Q: What does r²SCAN give for Ir3Ni7 in C2/m?
A: The mean atomic volume is 11.6 Å3/atom.

Q: What does WC give for Nb4W3 in R-3m?
A: The DOS near EF (about ±0.2 eV) is 0.777 states/eV per atom.

Task: estimate the BEEF-vdW result for the (110) surface plane of Ni2 Sn1 Zr1 in Fm-3m, no. 225 (11.0 Å film).
Answer: γ_surf 1.54 J m⁻²

Task: estimate the LDA result for an Ag dopant on a Pb site (Ag_Pb) (11-fold site) in Ba3 Pb5 in Cmcm, no. 63 (1 in 20).
Answer: DOS near EF (about ±0.4 eV) 0.533 states/eV per atom

Q: What does r²SCAN give for the (110) surface plane of Ba2 Hf3 O8 in C2/m, no. 12 (17.1 Å film)?
A: The average nearest-neighbor distance ⟨dNN⟩ is 2.109 Å, the film thickness (nucleus to nucleus) is 15.23 Å and the shortest interatomic distance is 1.889 Å.

Q: What does PBEsol give for the (100) surface plane of orthorhombic AgInS₂ (7.0 Å film)?
A: The theoretical energy band gap is 1.20 eV.
Experimentally, bulk AgInS2 (Pna21) has a band gap of 1.98 eV (300 K, polarized electroreflectance).

Q: What does SCAN+rVV10 give for the (100) surface plane of B1 Nb1 V1 in I4/mmm, no. 139 (9.9 Å film)?
A: The DOS near EF (about ±0.2 eV) is 0.639 states/eV per atom.

Task: estimate the optB88-vdW result for a neutral C vacancy (site 1 of 2) in Ti3VC3 in Cmcm (28-atom cell, from the pure elements) (remark: doubtful: it includes the strain energy of another functional's geometry).
Answer: E_f 2.48 eV

Q: What does PBEsol give for a C dopant on a N site (C_N) in N1 Ta1 Ti1 in P3m1, no. 156 (1 in 9)?
A: The energy of substitution is 1.66 eV.

Task: estimate the LDA result for B2 Ru1 Ti2 in P4/mbm, no. 127 (remark: doubtful: it includes the strain energy of another functional's geometry).
Answer: ΔHf -0.92 eV/atom

Q: What does PBEsol give for a (11-20)-oriented film of Al1 Au6 Ba2 Mg1 (about 10 Å thick (on the ordered crystal's own axes), with Pt for the outermost Au)?
A: The work function is 3.65 eV.

Q: What does r2SCAN+SOC give for the (100) surface plane of Ca1 Y1 Zn4 in Immm, no. 71 (4.4 Å film)?
A: The γ_surf is 1.03 J m⁻².

Task: estimate the r2SCAN+D3(BJ) result for ordered GaTe₀.₅S₀.₅ in Cm, no. 8.
Answer: bulk modulus 29 GPa

Task: estimate the r²SCAN result for a Nb dopant on a Ti site (Nb_Ti) (14-fold site) in Co4 Ti3 Zn1 in R-3m, no. 166 (1 in 12).
Answer: DOS near EF (about ±0.4 eV) 0.410 states/eV per atom, near-EF spin polarization 63.42 %, net spin magnetic moment per cell 9.044 Bohr magnetons and max. atomic spin moment ms 1.205 Bohr magnetons

Task: estimate the PBEsol result for the (001) surface plane of F6 Li1 P1 in Fm-3m, no. 225 (14.6 Å film).
Answer: E_vac − E_CBM 2.19 eV

Task: estimate the PBEsol result for Cd2 Hg1 Se6 Zn3 in P3m1, no. 156.
Answer: ΔHf -0.53 eV/atom